Computed values

L21 Cu2MnAl was studied in r2SCAN0, where its Mn spin moment equals 4.26 μB. When it is measured, the ordered moment is 3.7 μB (for Mn, 77 K, neutron diffraction).
B2 YAu (Pm-3m) was studied in vdW-DF2, where its length of lattice vector a equals 3.692 Å. Experiment gives it a = 3.559 Å (diffraction).